Simulation summary

* HRhS2 (#31), two-dimensional (2D) nanosheet, 3 layers: TPSS computed direct gap E_g,dir 0.701 eV
* Mg2ZnN2 (I4/mmm): HISS computed direct gap E_g,dir 1.816 eV
* RbZnP (P63/mmc): HISS computed direct gap E_g,dir 1.728 eV
* Y4LaAs5 (#12), (1 0 0) facet, 11.9 Å film: HSE06 computed direct gap E_g,dir 0.714 eV
* SrHOBr (#12), (0 1 0) facet, 4.2 Å film: HSE06 computed direct gap E_g,dir 5.630 eV
* barium indate (#12), (0 0 1) facet, 11.9 Å film: PBEsol computed direct gap E_g,dir 1.192 eV; vs measured: Ba2In2O5 (Ima2): optical gap 2.94 eV (at an unstated temperature, by diffuse reflectance spectroscopy, on a polycrystal)
* Cs2ThH2S4 (P-1): HSE12s computed direct gap E_g,dir 3.644 eV
* Ba4SbBr5 (#12): SCAN+rVV10 computed direct gap E_g,dir 1.922 eV
* Cs2TlAs (P21/m), (010) surface, 5.0 Å film: HSE12s computed direct gap E_g,dir 0.834 eV
* ordered Cd0.4Zn0.6S0.2Se0.8 (#5), (1 0 0) facet, 18.2 Å film: PBEsol computed direct gap E_g,dir 0.854 eV
* titanium dichloride (#160), two-dimensional (2D) nanosheet, 1 layer: LDA (VWN) computed direct gap E_g,dir 1.239 eV
* magnesium metagermanate (#11), two-dimensional (2D) nanosheet, 2 layers: PBEsol+D3(BJ) computed direct gap E_g,dir 3.603 eV; vs measured: bulk MgGeO3 (Pbca): optical gap 5.68 eV (polycrystal, 295 K, diffuse reflectance)